With r²SCAN, we obtain for La1 Mg2 Si2 (space group P4/mmm, #123) a volume of 21.6 Å³ per atom.
With r²SCAN, we obtain for S3 Sc5 (space group Pnma, #62) a volume of 17.9 Å³ per atom.
With r²SCAN, we obtain for O6 Sb1 Sc1 Zn2 (space group R3, #146) a volume of 11.2 Å³ per atom.
Measurements on B8 Ni1 Rh18 Zn10 (P4/mbm) find a volume of 12.07 Å³/atom (diffraction). Calculations on B8 Ni1 Rh18 Zn10 (space group P4/mbm, #127) with r²SCAN yield a volume of 12.1 Å³ per atom.
Calculations on TiRhSn (space group F-43m) with r²SCAN yield a volume of 19.4 Å³ per atom.
With r2SCAN+rVV10, we obtain for In1 Se1 Te1 (space group C2/m, #12) a volume of 32.8 Å³ per atom.
When MnTiO3 (R-3) is measured, the volume is 10.89 Å³/atom (diffraction). With r2SCANh, we obtain for pyrophanite (MnTiO3) (space group R-3) a volume of 10.8 Å³ per atom.
Calculations on Cu3 Na1 Sb2 (space group R-3m, #166) with r²SCAN yield a volume of 20.3 Å³ per atom.